Computed values

PBE+D3(BJ) predicts that monoclinic HfSn2Se6 (hafnium tin selenide) (C2/m, #12) has a volume per atom of 25.4 Å³ per atom. PBE+D3(BJ) predicts that monoclinic Ge5SnSiC5 (Pm, #6) has a volume per atom of 14.2 Å³ per atom. MACE-MPA-0+D3(BJ) (machine-learned potential) predicts that hexagonal Na2CO3 (P63/mmc, #194) has a volume per atom of 12.5 Å³ per atom. When Na2CO3 (C2/m) is measured, the volume is 11.52 Å³/atom (diffraction). GGA-PBEsol predicts that wurtzite InAs has a volume per atom of 28.3 Å³ per atom. As measured, InAs (F-43m) has a volume of 27.79 Å³/atom (diffraction). SevenNet-0 (machine-learned potential) predicts that trigonal InGa2SbAs2 (P3m1, #156) has a volume per atom of 27.8 Å³ per atom. r²SCAN predicts that rhombohedral NaLiNb2O6 (sodium lithium niobium oxide) (R3, #146) has a volume per atom of 11.3 Å³ per atom. GGA-PBEsol gives BaSrZnAs2 (P3m1) a volume per atom of 28.4 Å³ per atom. PBEsol+D3 predicts that rhombohedral ZnGeBr6 (R3, #146) has a volume per atom of 26.6 Å³ per atom. GGA-PBEsol predicts that monoclinic Cs4SnGeI11Cl (Cm, #8) has a volume per atom of 41.2 Å³ per atom. SevenNet-l3i5 (machine-learned potential) predicts that GaAl5Sb3As3 (Pm) has a volume per atom of 27.1 Å³ per atom. PW91 gives monoclinic ZnZrO3 (zinc zirconium oxide) (C2/m, #12) a volume per atom of 13.7 Å³ per atom. GGA-PBE predicts that monoclinic Li5PCl2 (P2/m, #10) has a volume per atom of 18.4 Å³ per atom. SevenNet-l3i5 (machine-learned potential) predicts that rhombohedral Sc4AlGa3O12 (scandium aluminum gallium oxide) (R3, #146) has a volume per atom of 10.8 Å³ per atom. r²SCAN predicts that cubic Na4BrCl3 (Pm-3m, #221) (remark: doubtful: the differences between the cells may be largely numerical noise or rounding) has a volume per atom of 23.0 Å³ per atom. GGA-PBE predicts that monoclinic SnGe2S6 (C2, #5) has a volume per atom of 25.8 Å³ per atom. MACE-MPA-0 (machine-learned potential) gives TiTaNbC3 (I4mm) a volume per atom of 10.9 Å³ per atom.